{"compound": "NaSnCl3 (sodium tin trichloride)", "space_group": "R3c, No. 161", "system": "(11-20) slab", "method": "r²SCAN+rVV10", "surface energy σ [J/m2]": 0.2}
{"compound": "Ba7O6", "space_group": "I4/mmm", "method": "r2SCAN", "spectral width of the transparent region above the lowest plasmon frequency [eV]": 0.02, "width of the hyperbolic energy window [eV]": 0.00, "CIELAB chroma C*ab": 9, "lightness L*": 36, "a* (+ red, − green)": 9, "b*": 0.0}
{"compound": "Co2V3SiN", "space_group": "Fd-3m, No. 227", "method": "r2SCAN", "E_f [eV atom⁻¹]": -0.8}
{"compound": "Zr2Ag5B2", "space_group": "P-3m1", "system": "(0001) surface", "method": "r2SCAN", "surface energy σ [J/m2]": 0.9}
{"compound": "SrNiH3", "space_group": "P63/mmc", "system": "(10-11) surface, no spin", "method": "r2SCAN", "surface energy σ [J/m2]": 0.8}
{"compound": "NbCsO2F2", "space_group": "Amm2, No. 38", "method": "a learned potential, harmonic, on a structure that the potential relaxed and DFT didn't", "lowest zone-center optical phonon frequency (MLIP, imaginary shown as negative) [cm⁻¹]": 48, "highest zone-centre mode wavenumber from an ML force field neglecting LO/TO splitting [cm⁻¹]": 716, "MLIP-predicted frequency of the softest cell-doubling mode (negative for an unstable mode) [cm⁻¹]": -54, "imaginary soft-mode frequency from an ML potential (most negative value, 0 if none) [cm⁻¹]": -54, "maximum phonon frequency (machine-learning potential) [cm⁻¹]": 985}
{"compound": "In2TeSe4", "space_group": "I4/m", "method": "r²SCAN+rVV10", "κph,a (300 K, r2SCAN BTE) [W/(m·K)]": 2.93, "lattice thermal cond. κ_latt ∥ b (T = 300 K, r2SCAN, Boltzmann eq.) [W/(m·K)]": 2.93, "c-axis phonon thermal conductivity κph at T = 300 K (Boltzmann transport equation, r²SCAN meta-GGA) [W/(m·K)]": 3.94, "Λ50 at 300 K (phonon BTE, r2SCAN) [nm]": 50.4, "κL (avg., isotopically pure, 300 K, r2SCAN-BTE) [W/(m·K)]": 3.30, "τ_4ph⁻¹/τ_tot⁻¹ for heat-carrying modes (r2SCAN-BTE, T = 300 K) [%]": 11.3}
{"compound": "W2B3", "space_group": "R-3m, No. 166", "method": "r²SCAN+rVV10", "B0 [GPa]": 319}
{"compound": "calcite-type aluminum orthoborate", "space_group": "R-3c, No. 167", "system": "temperature: 300, grain: 20", "method": "PBEsol", "maximum directional κ_lat at T = 300 K from the phonon BTE with PBEsol force constants [W/(m·K)]": 41.92, "average lattice thermal conductivity of the isotopically pure crystal at 300 K (BTE, PBEsol) [W/(m·K)]": 41.61, "proportion of heat-carrying phonon scattering caused by 4-phonon interactions at 300 K (Peierls-Boltzmann equation, DFT-PBEsol) [%]": 3.4, "phonon mean free path at 50% cumulative lattice thermal conductivity at 300 K (BTE, PBEsol) [nm]": 35.3, "κL along a at 300 K (PBEsol, phonon BTE) [W/(m·K)]": 41.92, "b-axis lattice thermal conductivity κ_lat at 300 K (PBEsol, phonon BTE) [W/(m·K)]": 41.92}
{"compound": "B2 ZnZr", "measured": "volume = 18.56 Å³/atom (diffraction)", "method": "r2SCAN", "mean atomic volume [Å^3/atom]": 18}
{"compound": "NaSbSe2", "space_group": "Fd-3m, No. 227", "method": "r2SCAN", "E_f [eV atom⁻¹]": -0.7}
{"compound": "Ta2HfTeO10 (102)", "space_group": "I-4m2, No. 119", "method": "r2SCAN", "remark": "may be polar", "surface energy σ [J/m2]": 1.3}
{"compound": "VTaO5", "space_group": "Pnma, No. 62", "method": "HSE06", "calculated bandgap [eV]": 3.5}
{"compound": "CuAu3Ga2Al2Te8", "space_group": "P-4", "method": "r2SCAN", "E_f [eV atom⁻¹]": -0.3}
{"compound": "Bi3LaBa3", "space_group": "R3c, No. 161", "system": "temperature: 300", "method": "r2SCAN", "c-axis phonon thermal conductivity κph at T = 300 K (Boltzmann transport equation, r²SCAN meta-GGA) [W/(m·K)]": 0.99}
{"compound": "BeCuF4", "space_group": "P2_1/c, No. 14", "method": "r²SCAN+U+rVV10", "formation energy with respect to competing phases [meV/atom]": 30}